First-principles data

HSE06 run on UCu2Si2 in P4/nmm, No. 129, +3% biaxial strain in the (100) plane finished: net spin moment = 0.44 μ_B/atom [measured: unstrained UCu2Si2 (I4/mmm): saturation moment per atom = 0.35 μB (single crystal, 2 K, magnetisation)]